crystal; space group; system; method; result; lab value
CaCd2S3; #65; lattice fixed to that of SrCd2S3; WC; density of states within about 0.2 eV of the Fermi level 0.175 states/eV per atom; -
AlGaN3Sc; #156; -; GW (G0W0@PBE); theoretical smallest direct gap 3.250 eV; -
Bi2STe2; R3m; -; LDA; theoretical smallest direct gap 0.519 eV; Bi2STe2 (R-3m): band gap 0.22 eV (polycrystal, from the Seebeck coefficient against temperature)
NbP; I41md; +1% biaxial strain in the (001) plane; PBE; "energy relative to the unstrained cell 3.533 meV/atom; mean in-plane stress, positive in tension 3.593 GPa"; -
BiNa3O4; #121; -; HSE06; theoretical band gap 3.03 eV; BiNa3O4 (monoclinic, P2/c): band gap 2.61 eV (powder)
O8Ta3V; #10; -; PBE; volume 11.7 Å³/atom; -
ordered MoS1.5Se0.5; #31; -1.5% equibiaxial strain in (010); PBE+D3(BJ); "longest distance from Mo to its first shell of neighbours 2.514 Å; strain normal to the (010) plane 0.560 %"; -
Fe2PdPt; #47; -; PBE; "density of states within about 0.2 eV of the Fermi level 0.629 states/eV per atom; mean Fermi velocity 4.528 10⁵ m/s; spin polarisation near the Fermi level -45.88 %; largest spin moment on one atom 2.859 μB"; -
HInO; #70; -; MACE-MPA-0 (machine-learned potential); volume 12.5 Å³/atom; -
Na2NiO2; Immm; -; PBEsol; volume 12.1 Å³/atom; Na2NiO2 (Cmc21): volume 11.84 Å³/atom (diffraction)
Al4MoPt2Ru2; #156; -; PET-OMat-S (machine-learned potential); volume 17.4 Å³/atom; -
S4SnZr; -; sheet, -1% in-plane biaxial strain; PBE; "energy relative to the unstrained cell 2.094 meV/atom; mean in-plane stress, positive in tension -0.837 N/m"; -
Mo2Se6Te2TiW; #8; -1% equibiaxial strain in (100); PBE+D3(BJ); volume 20.7 Å³/atom; -
cubic perovskite lead zirconium oxide; -; -; PBEsol; bulk modulus 170 GPa; PbZrO3 (orthorhombic (I), Pbam): bulk modulus 154 GPa (Birch-Murnaghan fit with K' fixed at 4, high-pressure X-ray diffraction)
CoPd3Ge2Si2; P4mm; -; PBEsol; theoretical band gap 0.00 eV; -
ordered Sn0.5Ge0.5Te; #166; -; PBEsol; "density 6.577 g/cm³; mean distance to the nearest neighbour 3.007 Å; lattice constant a 4.297 Å; lattice constant c 21.15 Å; mean distance from the Te site to its 6 nearest neighbours 3.045 Å"; -
Ga5Al3Se6S2; P3m1; +1% biaxial strain in the (0001) plane; SevenNet-0+D3(BJ) (machine-learned potential); "energy relative to the unstrained cell 1.397 meV/atom; mean in-plane stress, positive in tension 0.911 GPa"; -
As2Cl2RuW; #187; -; PBE+D3(BJ); density of states within about 0.2 eV of the Fermi level 0.481 states/eV per atom; -
Th2Cu; I4/mcm; -; PBEsol; "shear modulus (Hill average) 33.70 GPa; Young's modulus (Hill average) 88.97 GPa; elastic constant C11 132.2 GPa; elastic constant C12 66.94 GPa; elastic constant C13 57.64 GPa; elastic constant C33 116.1 GPa"; -
hafnium monosilicide (HfSi); #65; -; PBE; density of states within about 0.2 eV of the Fermi level 0.473 states/eV per atom; -
Sn2SeTe; P4/mmm; at 1.5 GPa; PBEsol; volume 28.0 Å³/atom; -
stannous oxide (SnO); -; sheet; MACE-MPA-0 (machine-learned potential); mean in-plane Young's modulus of the sheet 49.99 N/m; -
IrO8V3; #12; -; r2SCAN; "density 6.577 g/cm³; mean distance to the nearest neighbour 1.908 Å; lattice constant a 9.109 Å; lattice constant b 5.699 Å; lattice constant c 4.601 Å; β of the conventional cell 90.32 °"; -
Cd3HgS6Zn2; #8; -; PBE; volume 24.2 Å³/atom; -
CSi7; #215; ε_[001] = +3%, uniaxial; GFN1-xTB (tight binding); theoretical band gap 0.00 eV; -
Ga2InO6Sc; #8; -; PBE; volume 12.4 Å³/atom; -
tetragonal AIS; -; -; TPSS; theoretical band gap 0.55 eV; band gap 1.87 eV (300 K)
1T-platinum(IV) selenide; -; +3% equibiaxial strain in (0001); PBE+D3(BJ); strain normal to the (0001) plane -3.812 %; -
Fe2HfW; #47; lattice fixed to that of HfWRu2; WC; "density of states within about 0.2 eV of the Fermi level 1.032 states/eV per atom; mean Fermi velocity 2.755 10⁵ m/s; spin polarisation near the Fermi level 25.02 %; largest spin moment on one atom 1.579 μB"; -
Al5Nb3; #47; +0.75% equibiaxial strain in (001); PET-OMat-S (machine-learned potential); volume 16.6 Å³/atom; -
Ir2O8RuW; #65; -; PBE; longest distance from Ir to its first shell of neighbours 2.027 Å; -
ordered AlP0.25As0.75; #25; +2% equibiaxial strain in (001); PBEsol; "energy relative to the unstrained cell 5.863 meV/atom; mean in-plane stress, positive in tension 2.093 GPa"; -